Relaxed structures from a DFT study of ZnSe (F-43m) with Li on 6.25% of the Zn sites (1.4×10²¹ cm⁻³); periodic array of neutral dopants, at the undoped r2SCAN lattice

They can include metastable forms, forms that only their symmetry keeps from distorting, and reference structures, such as a clean host or a free molecule. Many lattices were held, and may come from another functional.

A doped cell (LiZn15Se16), relaxed in r2SCAN on the undoped crystal's lattice:
{"group": "I-43m", "cell": {"a": 11.333}, "sites": [["Li", "2a", 0, 0, 0], ["Se", "8c", 0.1263, 0.1263, 0.1263], ["Se", "24g", 0.1243, 0.1243, 0.6258], ["Zn", "6b", 0, 0, 0.5], ["Zn", "24g", 0.003, 0.2494, 0.2494]]}
